According to optB86b-vdW, copper iron disulfide (CuFeS2) (No. 122) (remark: in its own antiferromagnetic order) has a magnetization M of 0.00 μB per atom.
At the DFT (PBE) level, CrP4 (C2/c) shows a magnetization M of 0.00 μB per atom.
At the vdW-DF-cx level, hexavanadium tridecaoxide (V6O13) (No. 12) shows a magnetization M of 0.20 μB per atom.
According to revTPSS, Cu2O(SO4) (C2/m) (remark: in its own antiferromagnetic order) has a magnetization M of 0.00 μB per atom. In the lab, CuS0.5O2.5 (alloy, C2/m) shows a saturation moment per atom of 0.0575 μB (along b, 1.5 K, neutron diffraction).
According to vdW-DF3-opt2, GdRu2 (P63/mmc) has a magnetization M of 2.28 μB per atom. Measurements on it find a saturation moment per atom of 2.1 μB (MgZn2 type, 0 K).
According to RPBE, BaFe2Se3 (No. 62) (remark: in its own antiferromagnetic order) has a magnetization M of 0.00 μB per atom.
At the hybrid DFT (HSE06) level, CuSiO3·H2O (No. 148) (remark: in its own antiferromagnetic order) shows a magnetization M of 0.00 μB per atom.
According to MS2, pyrite FeS2 (Pa-3) has a magnetization M of 0.00 μB per atom.
According to HSE06+D3, K2EuSiSe5 (No. 14) has a magnetization M of 0.78 μB per atom.
At the PBE0 level, GdPt (Pnma) shows a magnetization M of 3.58 μB per atom. Experimentally, it has a saturation moment per atom of 3.35 μB (polycrystal, 4.2 K, spontaneous magnetization).
At the DFT (LDA) level, orthoferrite YbFeO3 (Pnma) shows a magnetization M of 0.40 μB per atom. Experiment gives YbFeO3 (Pnma) a saturation moment per atom of 0.009 μB (orthoferrite, in a saturating field, weak ferromagnetic moment of canted antiferromagnet).
At the revPBE level, NbMn2 (P63/mmc) (remark: in its own antiferromagnetic order) shows a magnetization M of 0.00 μB per atom.
According to optB88-vdW, TlAgSe2 (No. 162) has a magnetization M of 0.00 μB per atom.
According to DFT (r2SCAN), C15 LaRu2 (No. 227) (remark: in its own antiferromagnetic order) has a magnetization M of 0.00 μB per atom.
According to optB88-vdW, marcasite-type iron diselenide has a magnetization M of 0.00 μB per atom.
According to vdW-DF3-opt2, orthorhombic LuFeO3 (No. 62) (remark: in its own antiferromagnetic order) has a magnetization M of 0.00 μB per atom. Measurements on it find a saturation moment per atom of 0.0108 μB (orthoferrite, in a saturating field, weak ferromagnetic moment of canted antiferromagnet).
According to BEEF-vdW, Mn3Ta2O8 (No. 88) (remark: in its own antiferromagnetic order) has a magnetization M of 0.00 μB per atom.
At the DFT (PBE) level, B1 columbium carbide shows a magnetization M of 0.00 μB per atom.
According to LAK, Ba2YCu3O7 (Pmmm) (remark: in its own antiferromagnetic order) has a magnetization M of 0.00 μB per atom.
At the DFT (r2SCAN) level, Cu2MnAl Heusler alloy (No. 225) shows a magnetization M of 0.94 μB per atom. When it is measured, the saturation moment per atom is 1 μB (L2_1 (Heusler), approximate, per Mn atom, fully ordered, extrapolated to 0 K).
At the BLYP level, CeRhAs (No. 62) shows a magnetization M of 0.00 μB per atom.
At the revPBE level, B2 LuIr (Pm-3m) shows a magnetization M of 0.00 μB per atom.
At the revTPSS level, paramelaconite (Cu4O3) (remark: in its own antiferromagnetic order) shows a magnetization M of 0.00 μB per atom.
According to r2SCAN+D3, Cr2AlC MAX phase (P63/mmc) (remark: in its own antiferromagnetic order) has a magnetization M of 0.00 μB per atom.
According to r2SCAN0, CeSn3 (No. 221) has a magnetization M of 0.26 μB per atom.
According to hybrid DFT (HSE06), MnP-type iridium monosilicide has a magnetization M of 0.07 μB per atom.
According to PBE+D3, CsCl-type HoRh (remark: 4f moments left out) has a magnetization M of 0.00 μB per atom.
According to DFT (LDA), ferrosilite (iron(II) metasilicate) (No. 61) (remark: it relaxed far from the starting structure; in its own antiferromagnetic order) has a magnetization M of 0.00 μB per atom.
According to r2SCAN0, iridium trisilicide (IrSi3) (No. 186) has a magnetization M of 0.00 μB per atom.
At the optB88-vdW level, A15 vanadium-gallium shows a magnetization M of 0.00 μB per atom.
At the BLYP level, spinel CdCr2S4 (Fd-3m) shows a magnetization M of 0.86 μB per atom. When CdCr2S4 (Fd-3m) is measured, the saturation moment per atom is 0.86 μB (spinel).
According to PBE0, ScRh3 (No. 221) has a magnetization M of 0.00 μB per atom.